Within r2SCAN+U shifted to the HSE06 gap, Na4NiRhO6 (C2) is found to have a refractive index at 589 nm of 2.15.
Mn5Co4Ru (P4/mmm, No. 123) was studied in r2SCAN+SOC, where its magnetic anisotropy constant equals 0.16 MJ/m³, its magnetic anisotropy energy equals 0.013 meV per magnetic atom, its magnetic anisotropy field equals 0.21 T, its magnetic hardness parameter equals 0.24 and its bound on the energy product equals 288 kJ/m³.
Sr_Ag in chalcopyrite silver aluminium selenide (at the chemical potential limit most favorable to the defect) was studied in r2SCAN with HSE06 band edges (remark: further charges may be stable), where its formation energy with Fermi level at valence band top (charge -1) equals 5.39 eV.
NaAuSnTe2 (P2/c, No. 13) was studied in r2SCAN+rVV10, where its quadrupole coupling size (Au) equals 406 MHz and its highest NQR line (Au) equals 224 MHz.
Cd_i in MgCdO2 (Cm, No. 8) (at the chemical potential limit most favorable to the defect) was studied in r2SCAN with HSE06 band edges (remark: further charges may be stable), where its formation energy with Fermi level in mid gap equals 0.44 eV.
YCuO3 (Pnma, No. 62) was studied in DFT-r2SCAN, where its electron polaron mass equals 1.7 m_e.
The 197Au Mössbauer parameters of Ce2AuSi3 (P-6m2, No. 187) was studied in DFT-r2SCAN, where its quadrupole splitting (Au) equals 3.42 mm/s, its field gradient Vzz (Au) equals 32.2 ×10²¹ V/m² and its field gradient's asymmetry (Au) equals 0.00.
Within r2SCAN+SOC, hole carriers in hexagonal Sb2Te (remark: The undoped crystal's own electrons and holes change the coefficient by 10 μV/K or more up to 10¹⁹ per cm³ at 300 K, up to 10²⁰ at 600 K and up to 10²⁰ at 900 K, and the second set's often at heavier doping and lower temperature too. Those values, of which some even have their sign reversed, hang on the gap, and on giving electrons and holes the same relaxation time. r2SCAN can close a real gap) is found to have a Seebeck coefficient at 900 K (doping 1e+18 per cm³) of -16 μV/K, a Seebeck coefficient at 900 K (doping 1e+19 per cm³) of -8 μV/K and a Seebeck coefficient at 900 K (doping 1e+21 per cm³) of 62 μV/K.
Within r2SCAN+SOC, Zr2CrAl3 (P63/mmc, No. 194) is found to have an orbital moments (spins along c, Zr) of -0.015 μB, an orbital moments (spins along a, Zr) of -0.015 μB and an orbital moments (spins along a, Cr) of -0.018 μB.
Within r2SCAN+rVV10 with HSE06 band edges, Pt_i in PtTeSe4 (C2/m, No. 12) (at the chemical potential limit most favorable to the defect) (remark: further charges may be stable) is found to have a formation energy with Fermi level at valence band top (charge +2) of 1.25 eV, a formation energy with Fermi level at valence band top (charge +1) of 1.66 eV and a formation energy with Fermi level at valence band top (charge 0) of 2.08 eV.
The 197Au Mössbauer parameters of Au2AgIn (I4/mmm, No. 139) was studied in DFT-r2SCAN, where its quadrupole splitting (Au) equals 0.51 mm/s, its field gradient Vzz (Au) equals 4.79 ×10²¹ V/m² and its field gradient's asymmetry (Au) equals 0.00.
Within DFT-r2SCAN, TaAuZn2 (P4/mmm, No. 123) is found to have a quadrupole coupling size (Au) of 100 MHz and a highest NQR line (Au) of 50.2 MHz.
HgCrF6 (P-1) was studied in DFT-HSE06, where its sizes of the largest moments within atomic spheres (Cr) equals 1.64 μB.
Within DFT-r2SCAN, BaAuZnGa2 (I-4m2, No. 119) is found to have a quadrupole coupling size (Au) of 112 MHz and a highest NQR line (Au) of 55.9 MHz.
NiPdAu (Cmcm, No. 63) was studied in r2SCAN+SOC, where its orbital moments (spins along c, Pd) equals 0.016 μB and its orbital moments (spins along a, Pd) equals 0.016 μB.
Within r2SCAN+SOC, GaAlTe2 (P-6m2, No. 187) (remark: The undoped crystal's own electrons and holes change the coefficient by 10 μV/K or more up to 10¹⁸ per cm³ at 900 K, and the second set's often at heavier doping and lower temperature too. Those values hang on the gap, and on giving electrons and holes the same relaxation time. r2SCAN usually makes a gap too narrow. HSE06 gives these bands a gap of 1.10 eV) is found to have a undoped Seebeck coefficient (900 K) of 6 μV/K.
Within DFT-r2SCAN, Ce2Sc2Si2O (I4/mmm, No. 139) is found to have a site moments (Sc) of 0.11 μB.
NiIrSe4 (C2/m, No. 12) was studied in r2SCAN+rVV10, where its quadrupole coupling size (Ir) equals 189 MHz and its highest NQR line (Ir) equals 96.8 MHz.
MgMn3Rh3P4 (P-6m2, No. 187) was studied in r2SCAN+SOC, where its magnetic anisotropy constant equals -0.31 MJ/m³ and its magnetic anisotropy energy equals -0.097 meV per magnetic atom.
Within GW (G0W0 from r2SCAN), CdZn3O4 (Pmn21, No. 31) is found to have a calculated least direct gap of 2.36 eV, a calculated band gap with spin-orbit coupling of 2.34 eV and a calculated least direct gap with spin-orbit coupling of 2.34 eV. In the lab, CdZn3O4 (alloy, P63mc) shows a band gap of 2.46 eV (film, near-band-edge luminescence).
SrIrPtAl2 (P4/nmm, No. 129) was studied in DFT-r2SCAN, where its quadrupole coupling size (Ir) equals 597 MHz, its highest NQR line (Ir) equals 299 MHz, its field gradient Vzz (Pt) equals -9.28 ×10²¹ V/m² and its field gradient's asymmetry (Pt) equals 0.00.
A chemically disordered alloy of MgGe0.125Si0.875As2 (I-42d, No. 122) was studied in DFT-HSE06, where its calculated gap bowing equals 0.04 eV.
Within r2SCAN with HSE06 band edges, Zr_i in Y4Zr3O12 (P-1, No. 2) (at the chemical potential limit most favorable to the defect) is found to have a formation energy with Fermi level in mid gap of -0.65 eV.
Within DFT-r2SCAN, LaPd2PtSi (P4mm) is found to have a field gradient Vzz (Pt) of -31.8 ×10²¹ V/m² and a field gradient's asymmetry (Pt) of 0.00.